Calculated properties

When ScYN2 [P4/mmm] is calculated with LAK, the E_form is -1.91 eV/atom.
When proustite (Ag₃AsS₃) (-2.4% biaxial strain in the (0001) plane) is calculated with DFT-r2SCAN, the direction-averaged hole mass mh (harmonic mean) is 0.552 m0, the strain energy per atom is 2.450 meV per atom and the average in-plane stress (σxx + σyy)/2 (tensile > 0) is -0.729 GPa.
We ran SCAN on fcc Au and found that its volume per atom is 17.4 Å³/atom. In the lab, it shows a volume of 16.96 Å³/atom (diffraction).
We ran DFT (LDA) on delta-WN [P-6m2] (-1.6% uniaxial strain along [1-100]) and found that its lowest zone-centre optic mode frequency (negative when imaginary) is 494.4 cm-1.
We ran revTPSS on ordered Sn₀.₁₈₇₅Si₀.₃₁₂₅Ge₀.₅ [Cm, monoclinic] (Cm order with 46% unlike pairs) (remark: doubtful: it includes the strain energy of another functional's geometry) and found that its relative energy taking the Cm atomic ordering with 50% unlike-species pairs as zero is 17.11 meV per atom.
When WMoTe4 [C2/m] (-1.6% uniaxial strain along [001]) is calculated with rev-vdW-DF2, the lattice parameter along the a axis is 28.88 Å, the lattice parameter b is 3.548 Å, the c-axis lattice parameter is 6.027 Å, the mass density is 8.689 g/cm3, the mean NN distance is 2.722 Å and the minimum first-shell distance around Mo is 2.722 Å.
When ordered Si₀.₅Ge₀.₅ [Pmma, orthorhombic] (-3% biaxial strain in the (100) plane) is calculated with GFN1-xTB (tight binding), the strain energy per atom is 18.97 meV per atom and the average in-plane stress (σxx + σyy)/2 (tensile > 0) is -4.290 GPa.
When InAlTe2 [R-3m] (+1.2% uniaxial strain along [11-20]) is calculated with DFT-PBE, the volume per atom is 29.3 Å³/atom.
When AlB₃N₄ [Pmm2, orthorhombic] (at 1 GPa) is calculated with GLLB-SC, the calculated band gap Eg is 4.66 eV.
When ScLuO₃ [P3m1, trigonal] (+1.2% biaxial strain in the (0001) plane) is calculated with DFT-PBE, the average in-plane stress (σxx + σyy)/2 (tensile > 0) is 3.420 GPa.
When SrGa₂ZrO₆ [R32, rhombohedral] (on the lattice of SrAl2ZrO6) is calculated with DFT-PBE, the calculated direct gap Eg,dir is 3.695 eV.
We ran PBE+U on Ba₅Fe₂Cr₃O₁₄ [Cm, monoclinic] and found that its largest local spin magnetic moment μ_spin is 4.150 μB.